First-principles data

PBE+D3(BJ) run on GaSbSe2Te (space group R3m), nanosheet, 2L finished: mean distance to the nearest neighbour = 2.731 Å, height between the outermost atoms = 16.13 Å, mean spacing of the layers = 9.374 Å
DFT (PBEsol) run on Te (space group P4/mmm), Se substituting for Te (site 1 of 2), 3.12% Se finished: density of states within about 0.4 eV of the Fermi level = 0.587 states/eV per atom
PET-OMat-S+D3(BJ) (machine-learned potential) run on scheelite-type ZrGeO4, (001)-oriented surface, 5.3 Å thick film finished: surface energy = 1.17 J/m²
DFT (PBEsol) run on ordered Ta2Se0.5S0.5 (space group P4mm), nanosheet, 2L (remark: doubtful) finished: work function = 3.75 eV
PET-MAD-S 1.6 (machine-learned potential) run on ordered Na2AgSb0.5As0.5 (space group Amm2) finished: volume = 24.4 Å³ per atom
DFT (PBE) run on PdNiGeSi (space group Pmn21), (100)-oriented surface, 5.0 Å thick film finished: mean distance to the nearest neighbour = 2.341 Å, distance between the film's outermost nuclei = 3.371 Å, shortest distance between two atoms = 2.260 Å
r2SCAN+D4 run on zinc-blende InN finished: volume = 15.5 Å³ per atom; vs experiment: InN (P63mc): volume = 15.39 Å³/atom (diffraction)
PBE+D3(BJ) run on WMoS3Se (space group P3m1), Fe substituting for Mo, 1 in 4 finished: lattice constant a = 3.184 Å, lattice constant c = 12.19 Å, mean distance from the doped site to its 6 nearest neighbours = 2.334 Å, change in volume per atom = -0.489 %